{"compound": "Hf2NiCu3AlGa", "space_group": "P3m1", "system": "+0.75% biaxial strain in the (0001) plane", "method": "PET-OMat-S (machine-learned potential)", "mean atomic volume [Å3/atom]": 15.1}
{"compound": "O₉Si₄Sn", "space_group": "C2, monoclinic", "method": "r2SCAN meta-GGA", "mean atomic volume [Å3/atom]": 11.2}
{"compound": "Ag₂GeMgSe₄", "space_group": "Aem2, orthorhombic", "method": "r2SCAN meta-GGA", "mean atomic volume [Å3/atom]": 26.2}
{"compound": "copper zinc tin sulfide Cu₂ZnSnS₄", "space_group": "I4̄2m, tetragonal", "system": "+0.75% uniaxial deformation along [110]", "method": "HSE06 hybrid DFT", "mean atomic volume [Å3/atom]": 20.2, "experiment": "unstrained Cu2ZnSnS4 (I-4): volume = 20.02 Å³/atom (293 K, diffraction)"}